Simulation summary

compound & space group & case & lab value & functional & remark & result \\
\hline
rock-salt magnesium sulfide & Fm-3m & - & - & r2SCANh & - & calculated Eg 4.07 eV \\
B1 strontium sulfide & - & - & - & DFT (PBE) & - & polycrystalline P-wave velocity 5.066 km/s; isotropic aggregate VS 3.008 km/s; θD from elastic constants 327.5 K \\
ceria (CeO2) & - & at 2.5 GPa & CeO2 (fluorite, Fm-3m) at ambient pressure: band gap 3.25 eV (powder, diffuse reflectance) & PBE0 & - & calculated Eg 4.40 eV \\
CsCl-type TiFe & - & - & C44 74.9 GPa (B2 (CsCl type), ultrasonic resonance and velocity), Debye temperature 529 K (CsCl type, Mossbauer lattice temperature from 78-295 K slope, bare Fe atom mass assumed, 57Fe Mossbauer recoil-free fraction) & DFT (PBEsol) & - & stiffness matrix element C44 76.46 GPa; isotropic Poisson ratio (VRH) 0.292; polycrystalline P-wave velocity 7.052 km/s; isotropic aggregate VS 3.823 km/s; θD from elastic constants 549.1 K \\
Ag2Ga3 & P-3m1 & - & - & PET-OMat-S (machine-learned potential) & without LO-TO splitting & highest optical phonon frequency at Γ 165 1/cm \\
hexagonal indium(I) iodide & P6_3/mmc & same cell size and shape as LaI & - & DFT (PBEsol) & - & θD from elastic constants 153.4 K \\
rock-salt BaTe & Fm-3m & - & - & DFT (PBEsol) & without LO-TO splitting & highest optical phonon frequency at Γ 96 1/cm \\
B1 barium sulfide & - & (001) biaxial strain, ε = +2% & - & GLLB-SC & doubtful & effective mass of electrons 0.47 m₀ \\